| compound | space group | case | theory | remark | cell volume per atom [Å³/atom] | experimental value |
|---|---|---|---|---|---|---|
| rhombohedral WMoS$_4$ (tungsten molybdenum sulfide) | R3m, no. 160 | - | r²SCAN+rVV10 | - | 18.1 | - |
| In3GaAs2Sb2 | Cm | - | r²SCAN+SOC | - | 30.2 | - |
| A15 V$_3$Sn | - | - | TM | - | 14.9 | volume = 15.39 Å³/atom (diffraction) |
| Li3Ba2SrP3 | R32 | - | GAM | - | 25.1 | - |
| Ge2Bi2S5 | P-3m1 | - | r²SCAN+rVV10 | - | 23.2 | - |
| orthorhombic PtSnS (platinum tin sulfide) | Pca2$_1$, no. 29 | - | DFT-PBEsol | - | 19.0 | - |
| orthorhombic Si$_4$C$_3$Ge | Pmm2, no. 25 | at 3 GPa | DFT (r2SCAN) | - | 12.1 | - |
| rhombohedral ScInS$_3$ (scandium indium sulfide) | R3c, no. 161 | - | PET-OMat-S (machine-learned potential) | - | 22.2 | - |
| rhombohedral HgZn$_4$STe$_4$ | R3m, no. 160 | - | PET-MAD-S 1.6 (machine-learned potential) | - | 27.9 | - |
| BiSF | Pnma | - | DFT (LDA) | - | 17.9 | - |
| rhombohedral BaBi$_2$Al$_2$O$_7$ (barium bismuth aluminum oxide) | R32, no. 155 | ε$_{biax}$ = +1.5% in the (0001) plane | MACE-MPA-0 (machine-learned potential) | - | 19.1 | - |
| monoclinic calcium acetylide-II | - | - | DFT (r2SCAN) | - | 16.2 | CaC2 (P-1): volume = 16.32 Å³/atom (diffraction) |
| trigonal MgRh$_2$O$_6$ (magnesium rhodium oxide) | P-31m, no. 162 | - | hybrid DFT (HSE06) | - | 10.5 | - |
| trigonal Ca$_3$SSe$_2$ | P-3m1, no. 164 | at 2 GPa | MS2 | - | 24.3 | - |
| Sr2Au | Cmce | - | AM05 | doubtful: it relaxed to a cell whose proportions differ from the given one's by over 8% | 38.6 | - |
| orthorhombic MgCa$_2$S$_3$ (magnesium calcium sulfide) | Immm, no. 71 | - | DFT-PBEsol | - | 20.8 | - |